Calculated properties

Q: What does MACE-MPA-0 (machine-learned potential) give for Pt8In2Te in P4/mmm (-3% biaxial strain in the (001) plane)?
A: The V/N is 17.2 Å³ per atom.

Q: What does GGA-PBE give for Fe$_{2}$OF$_{3}$ in Cmcm, No. 63 (remark: not the ground state)?
A: The V/N is 12.1 Å³ per atom.

Q: What does GFN1-xTB (tight binding) give for Bi2Te3 in R-3m?
A: The modulus of rigidity (Hill average) is 20.55 GPa, the Hill Young's modulus E$_{H}$ is 55.97 GPa, the second-order elastic constant C$_{11}$ is 96.34 GPa, the second-order elastic constant C$_{12}$ is 39.20 GPa, the second-order elastic constant C$_{13}$ is 63.46 GPa and the second-order elastic constant C$_{33}$ is 87.14 GPa.
As measured, it has a shear modulus of 18 GPa (polycrystal, 300 K, resonant ultrasound), a Young's modulus of 32.4 GPa (single crystal, bulk, nanoindentation), a C11 of 68.5 GPa (280 K, ultrasound), a C12 of 21.77 GPa (single crystal, 300 K), a C13 of 27.04 GPa (single crystal, 300 K) and a C33 of 52 GPa (Brillouin scattering near the c axis).

Task: estimate the PET-OMAD-S (machine-learned potential) result for anti-Ruddlesden-Popper Ca$_{4}$P$_{2}$O.
Answer: modulus of rigidity (Hill average) 45.79 GPa, Hill Young's modulus E$_{H}$ 110.9 GPa, second-order elastic constant C$_{11}$ 140.4 GPa, second-order elastic constant C$_{12}$ 25.65 GPa, second-order elastic constant C$_{13}$ 29.88 GPa and second-order elastic constant C$_{33}$ 123.6 GPa

Task: estimate the SevenNet-l3i5+D3(BJ) (machine-learned potential) result for Ba$_{2}$Zr$_{2}$Ti$_{3}$O$_{12}$ in R-3, No. 148 (+4.5% uniaxial deformation along [11-20]).
Answer: strain energy per atom 13.56 meV per atom and axial stress under uniaxial loading (tensile positive) 7.205 GPa

Q: What does LDA give for tetragonal zirconia (remark: without LO-TO splitting)?
A: The maximum zone-center phonon frequency (no LO-TO splitting) is 669 cm-1.
In experiments on it, the highest zone-centre phonon is 648 cm⁻¹ (tetragonal, powder, Raman spectroscopy).

Task: estimate the GGA-PBE result for ZrHf$_{3}$O$_{8}$ in P2/m, No. 10 (same cell size and shape as ZrTi$_{3}$O$_{8}$) (remark: doubtful).
Answer: electron band mass 0.80 mₑ

Task: estimate the GGA-PBEsol result for CuVOTe in P4/nmm, No. 129 (+0.5% isotropic strain within the (001) plane).
Answer: (001) out-of-plane strain -0.358 %

Task: estimate the GGA-PBEsol result for t-hafnium oxide.
Answer: B$_{0}$ 202 GPa
In experiments on HfO2 (PbCl2 type, Pnma), the bulk modulus is 340 GPa.

Q: What does PBE+D3(BJ) give for MgHgCl$_{4}$ in P-4m2, No. 115 (remark: doubtful)?
A: The hole eff. mass (directional harmonic avg.) is 1.377 mₑ.

Q: What does GGA-PBE give for wurtzite zinc sulfide (-2.4% isotropic strain within the (11-20) plane)?
A: The strain energy per atom is 9.715 meV per atom and the average of the two in-plane principal stresses (tension taken as positive) is -3.074 GPa.

Task: estimate the r²SCAN result for hcp Zn in P63/mmc (+2% uniaxial strain along [0001], other dimensions held) (remark: doubtful).
Answer: Fermi-surface average of v$_{F}$ 14.97 10⁵ m/s and strain energy per atom 2.619 meV per atom

Q: What does GGA-PBEsol give for HfZr$_{3}$S$_{8}$ in P-43m, No. 215 (remark: doubtful)?
A: The hole eff. mass (directional harmonic avg.) is 0.668 mₑ.

Task: estimate the GGA-PBEsol result for Cs2Pb2Cl3Br3 in P-4m2.
Answer: electron band mass 0.22 mₑ

Task: estimate the PBE+D3(BJ) result for ZnGeN2 in P-6m2 (on the lattice of ZnSiN2).
Answer: total density of states (TDOS) at E$_{F}$ 0.291 states/eV per atom

Task: estimate the PET-OMAD-S (machine-learned potential) result for MoWN2 in P-6m2 (P-6m2 order with 6% unlike pairs).
Answer: relative energy vs. the P-6m2 ordering with 12% heteroatomic pairs 2.207 meV per atom

Task: estimate the HSE06@PBE result for orthorhombic barium bromide in Pnma, No. 62.
Answer: calculated lowest direct band-gap energy E$_{dir}$ 5.547 eV

Task: estimate the PET-OMAD-S (machine-learned potential) result for Ga$_{5}$P$_{2}$As$_{2}$Sb in I-4m2, No. 119 (+2.4% isotropic strain within the (001) plane).
Answer: V/N 23.2 Å³ per atom

Q: What does r²SCAN give for bcc lithium (relaxed from bcc)?
A: The Hill-averaged Poisson ratio is 0.353.
When Li (Im-3m) is measured, the Poisson's ratio is 0.36 (bcc, polycrystal, derived from measured elastic moduli).

Q: What does PET-OMat-S (machine-learned potential) give for zinc-blende CdSe in F-43m (+1.5% biaxial strain in the (111) plane, other dimensions held)?
A: The lowest zone-center optical phonon frequency (negative if imaginary) is 145.7 cm-1.

Q: What does GGA-PBE give for Ba$_{2}$Bi in I4/mmm, No. 139?
A: The V/N is 46.5 Å³ per atom.

Task: estimate the PET-OMAD-S (machine-learned potential) result for B4PN3 in P-43m.
Answer: B$_{0}$ 280 GPa

Task: estimate the GGA-PBEsol result for orthorhombic perovskite barium titanate (+1% isotropic strain within the (001) plane).
Answer: calculated energy gap 2.34 eV
As measured, unstrained BaTiO3 (P4mm) has a band gap of 3.25 eV.

Q: What does HSE06@PBE give for BaCaZr$_{2}$O$_{6}$ in I-42m, No. 121?
A: The calculated energy gap is 5.51 eV.

Q: What does PET-MAD-S 1.6 (machine-learned potential) give for Ni$_{2}$Pt$_{2}$GeSi$_{3}$ in Pm, No. 6 (pressure: 10 GPa)?
A: The V/N is 13.2 Å³ per atom.

Q: What does LDA give for TiZr$_{5}$N$_{6}$ in C2/m, No. 12?
A: The average DOS within approximately ±0.4 eV of the Fermi level is 0.343 states/eV per atom.

Task: estimate the GGA-PBE result for La$_{3}$Sn$_{4}$ in Cmcm, No. 63 (-1.5% uniaxial deformation along [010]).
Answer: maximum first-shell La–neighbour separation r$_{max}$ 3.550 Å and mean lateral strain ε$_{lat}$ 0.439 %

Task: estimate the GGA-PBE result for MgZnTe2 in P-4m2.
Answer: calculated lowest direct band-gap energy E$_{dir}$ 1.637 eV

Q: What does GGA-PBEsol give for WMo$_{2}$ in P-3m1, No. 164 (+3.6% biaxial strain in (0001), no Poisson relaxation) (remark: without LO-TO splitting)?
A: The maximum zone-center phonon frequency (no LO-TO splitting) is 201 cm-1.

Q: What does MACE-MPA-0 (machine-learned potential) give for GeSnC$_{2}$ in P3m1, No. 156 (remark: doubtful: it includes the strain energy of another functional's geometry)?
A: The enthalpy of formation is 0.91 eV per atom.

Task: estimate the LDA result for gallium arsenide.
Answer: hole eff. mass (directional harmonic avg.) 0.064 mₑ
Measurements on it find a hole mass of 0.5 m_e (averaged).

Task: estimate the PBE+U result for CoGaF5 in Cmcm.
Answer: V/N 13.0 Å³ per atom